First-principles data

1. GaScO₃ in #161, -2% biaxial strain in the (0001) plane: PBEsol volume 10.5 Å³/atom
2. WSSe in Cm, +1.5% uniaxial strain along [010]: GFN1-xTB (tight binding) calculated band gap 1.45 eV [measured: WSSe (P3m1): optical gap 1.89 eV (film, 1 layer, 4 K, reflectance contrast and photoluminescence)]
3. MgZnO2 in P-4m2, -1.2% biaxial strain in the (001) plane: GLLB-SC electron effective mass 0.35 m_e
4. InAuO in Cmme: PET-OMat-S (machine-learned potential) volume 21.9 Å³/atom
5. Cu₃TeS₃Cl in #160, +1% biaxial strain in the (11-20) plane, other dimensions held: PBE (remark: doubtful) static dielectric constant 13.7
6. titanium monosilicide in #65: PBEsol longest distance from Si to its first shell of neighbours 2.795 Å
7. FeCrBr₆, isolated sheet, +0.8% biaxial strain in its plane: rSCAN (remark: not the ground state) electron affinity 6.02 eV
8. ordered AlSe₀.₇₅S₀.₂₅ in #156, -3% biaxial strain in the (0001) plane: PBE+D3(BJ) strain normal to the (0001) plane 1.519 %
9. GeC5Si2 in Cm: mBJ calculated band gap 2.04 eV
10. Hf₂ZrN₄ in #160: HSE06@PBE calculated smallest direct gap 2.091 eV
11. V₆PN₂ in #149: PET-OMAD-S (machine-learned potential) lowest optical phonon at the zone centre (negative if imaginary) 138.9 cm⁻¹
12. ordered Ga₀.₂₅Al₀.₇₅P₀.₇₅As₀.₂₅ in #160, +2% uniaxial strain along [0001]: LDA electron effective mass 0.34 m_e
13. cubic niobium mononitride: PBE (remark: without LO-TO splitting) highest zone-center phonon 379 cm-1
14. Ga₂AlPAs₂ in #44: HSE06@PBE calculated band gap 2.08 eV
15. VCrAs₂Cl₂ in #187, on the lattice of CrTaAs2Cl2: rev-vdW-DF2 magnetic moment 0.07 μB/atom
16. WMoTe4, sheet, +0.8% biaxial strain in its plane: PBE electron affinity 3.83 eV